| Formula | Symmetry | System | measured | Theory | Remark | Result |
|---|---|---|---|---|---|---|
| tetragonal CdAg2O4 | #88 | - | - | N12 | - | computed energy gap 0.89 eV |
| SrAl4O7 | C2/c | - | SrAl4O7 (C2/c): optical gap = 5.11 eV (powder, doped with 15% Dy3+, combustion synthesis, UV absorption) | CAM-B3LYP | - | computed energy gap 8.85 eV |
| monoclinic Ga2B2AsP3 | #6 | - | - | DFT (PBEsol) | - | aggregate shear-wave velocity VS 4.313 km s⁻¹; Debye temperature (elastic) 563.5 K |
| cubic PbSiO3 (lead metasilicate) | #221 | -4.5% (001) biaxial strain | unstrained PbSiO3 (monoclinic): refractive index = 1.961 (at 589 nm, anisotropic crystal) | DFT (PBEsol) | - | wavenumber of the lowest-lying optical phonon at the Brillouin zone centre (negative if imaginary) -299.4 1/cm; mean electronic dielectric constant ε∞ 6.136; isotropically averaged refractive index n(λ → ∞) 2.477 |
| TiAl3-type Pt3Ta | - | - | - | HSE06 hybrid DFT | without LO-TO splitting | top zone-centre optical mode 175 1/cm |
| triclinic SnHf2STe3Se2 | #1 | - | - | rev-vdW-DF2 | doubtful: it includes the strain energy of another functional's geometry | formation energy referenced to the Cm phases of Hf2SnSSe5 and Hf2SnSTe5 9.462 meV per atom |
| orthorhombic Ta3HfSi2 | #42 | - | - | DFT-LDA | - | computed energy gap 0.00 eV |
| cubic Ca2SiGeO6 | #225 | - | - | DFT (PBEsol) | without LO-TO splitting | top zone-centre optical mode 896 1/cm |
| Rb2HfBr4I2 | C2/m | - | - | HSE06 hybrid DFT | - | computed energy gap 3.84 eV |
| AlCr2B2 MAB phase | - | - | - | HSE06 hybrid DFT | - | mean density of states in a window of roughly ±0.4 eV centred on EF 0.404 states/eV per atom; highest zone-center phonon frequency of the computed cell 890.9 1/cm |
| orthorhombic MoC (molybdenum monocarbide) | #63 | - | - | r2SCAN meta-GGA | - | mean density of states in a window of roughly ±0.2 eV centred on EF 0.481 states/eV per atom; avg. Fermi velocity vF 6.067 10⁵ m/s |
| AuInAg2 | P4mm | - | - | r2SCAN meta-GGA | - | formation enthalpy -0.07 eV/atom |
| hexagonal ZnRbP | #194 | - | - | r2SCANh | - | computed energy gap 1.59 eV |
| hexagonal PbSn2Si | #187 | uniaxial strain ε = -3% along [0001] | - | r2SCAN meta-GGA | - | energy difference ΔE with respect to the unstrained lattice 7.878 meV per atom; uniaxial stress (+ tensile, − compressive) -2.726 GPa |
| rhombohedral Ga2TeSe | #160 | - | GaTe0.5Se0.5 (alloy, monoclinic, C2/m): band gap = 1.8 eV (nanostructure, photoluminescence) | evGW@r2SCAN | - | computed minimum direct band gap 1.552 eV |
| triclinic Bi2ScSbS6 | #1 | uniaxial strain ε = -1.2% along [001] | - | r2SCAN meta-GGA | - | wavenumber of the lowest-lying optical phonon at the Brillouin zone centre (negative if imaginary) 36.51 1/cm; mean electronic dielectric constant ε∞ 9.071; isotropically averaged refractive index n(λ → ∞) 3.012 |
| trigonal Zn2CdS3 | #157 | - | - | HSE06 hybrid DFT | - | computed minimum direct band gap 2.824 eV |
| Sn4Ge7Si | P3m1 | -1% biaxial strain in the (0001) plane | - | r2SCAN meta-GGA | - | mean density of states in a window of roughly ±0.4 eV centred on EF 0.145 states/eV per atom; energy difference ΔE with respect to the unstrained lattice 2.103 meV per atom; half-trace of the in-plane stress tensor (compression negative) -1.340 GPa |
| tetragonal MnSr2SeO6 | #87 | keeping the Sr2MnTeO6 lattice | - | EV93 | - | magnetic moment per atom 0.30 μ_B/atom |
| rhombohedral SnIn5Ni6 | #155 | [0001], [1-100] shear strain component = +0.75% | - | HSE03 | - | computed energy gap 0.00 eV |
| rhombohedral Sn2GeSi2 | #166 | - | - | MS2 | - | formation enthalpy 0.17 eV/atom |
| trigonal GaIn2YN4 | #156 | - | - | r2SCAN meta-GGA | - | CBM effective mass 0.14 m0 |
| rhombohedral MgCaSe2 | #166 | - | - | HSE06+BSE | - | n_BSE(589 nm) 2.603 |
| orthorhombic AlHf2Si2 | #71 | - | - | vdW-DF3-opt2 | - | mean density of states in a window of roughly ±0.2 eV centred on EF 0.406 states/eV per atom |
| tetragonal Au2IrAg3 | #123 | - | - | r2SCAN+rVV10+SOC | doubtful: it includes the strain energy of another functional's geometry | formation enthalpy 0.15 eV/atom |
| monoclinic NbTaSnO6 | #8 | -1% (001) biaxial strain | - | HSE06 hybrid DFT | - | computed minimum direct band gap 3.971 eV; energy difference ΔE with respect to the unstrained lattice 1.506 meV per atom; half-trace of the in-plane stress tensor (compression negative) -1.644 GPa |
| orthorhombic Ni3CuPr2B4 | #21 | - | - | DFT (PBEsol) | - | magnetic moment per atom 0.48 μ_B/atom |
| orthorhombic CuScMg | #63 | - | - | r2SCAN meta-GGA | - | computed energy gap 0.00 eV |
| orthorhombic AlAgSeTe | #24 | - | - | r2SCAN meta-GGA | without LO-TO splitting | top zone-centre optical mode 347 1/cm |
| orthorhombic CdCaBaSe3 | #63 | - | - | DFT (PBEsol) | - | formation enthalpy -1.54 eV/atom |
| tetragonal Ir4Fe | #87 | - | - | PBEsol+DMFT | not the ground state | largest long-lived d-shell local moment in the paramagnetic state 1.666 μ_B; highest instantaneous on-site magnetic moment of the d electrons 2.352 μ_B; QP mass enhancement 2.153 |
| YCuSe2 | C2/m | - | - | MACE-MPA-0 (machine-learned potential) | - | volume 23.7 A^3/atom |